DFT results

Formula	Space group	Case	Theory	Volume [Å³/atom]	experimental value
KTi4As5	P-6m2	-	DFT (r2SCAN)	19.8	-
CuSe6W3	Cmc21	-	DFT (r2SCAN)	20.2	-
ZrCoZnGa4	P4/mmm	no spin	DFT (r2SCAN)	15.6	-
phosphorus oxynitride (PON)	P41	-	DFT (r2SCAN)	12.3	-
nickel selenide (NiSe)	P63/mmc	-	DFT (r2SCAN)	16.2	-
B1 yttrium phosphide	-	-	r2SCAN+rVV10	22.7	volume = 22.57 Å³/atom (diffraction)
CuMn2Ni7O10	C2/m	-	r2SCAN+U	9.5	-
CsMgPtF5	Imma	-	DFT (r2SCAN)	16.4	-
N2S5F2	P1	-	r2SCAN+rVV10	18.8	-
BeMnO3	R-3c	-	DFT (PBE)	8.4	-
F3MnO4Rb2S	P21/c	-	r2SCAN+U+rVV10	15.8	volume = 16.07 Å³/atom (diffraction)
K2NaS3	Amm2	-	r2SCAN+rVV10	27.2	-
Be5(P2O7)F6	C2	-	DFT (PBE)	28.3	-
Ba2PdO2F2	I4/mmm	-	DFT (r2SCAN)	17.3	volume = 17.19 Å³/atom (diffraction)
Au4F2O	I-42d	-	r2SCAN+rVV10	16.6	-
CsCuSe2TeZr	Cmcm	-	r2SCAN+rVV10	29.1	-
magnesium orthosilicate (Mg2SiO4)	P-3m1	-	DFT (r2SCAN)	10.4	Mg2SiO4 (Pnma): volume = 10.36 Å³/atom (295 K, diffraction)
GdMgPtPb	F-43m	-	r2SCAN+rVV10	21.9	-
CaSeO4·2H2O	C2/c	-	r2SCAN+rVV10	10.7	-
La3GaSbN3	P63/m	no spin	r2SCAN+rVV10	21.0	-
KLa2S5V	I4/mcm	-	DFT (PBE)	24.6	-
Na2SiO3	Cmc21	no spin	DFT (r2SCAN)	12.7	Na2SiO3 (Cmc21): volume = 12.58 Å³/atom (diffraction)
Fe4Si2Zr	Cmmm	-	DFT (r2SCAN)	13.6	-
B4Ru2Tc2Th	P42	-	DFT (PBEsol)	12.5	-
Ag2Pd3O8	Cm	-	DFT (PBEsol)	12.3	-
MgRb2S4Sn	C2	-	r2SCAN+rVV10	30.4	-
Cs2GeSe3	C2/m	-	DFT (r2SCAN)	38.8	-
AuGaSe2	Ibam	-	r2SCAN+rVV10	24.0	-
AuBiRb2	P63/mmc	-	r2SCAN+rVV10	35.9	-
Al2O8PV	P21212	-	r2SCAN+U	16.3	-
pyrite-type RhSe2	Pa-3	-	DFT (PBE)	18.8	volume = 17.84 Å³/atom (diffraction)
Li3N3ReSr	R-3	-	DFT (r2SCAN)	12.1	-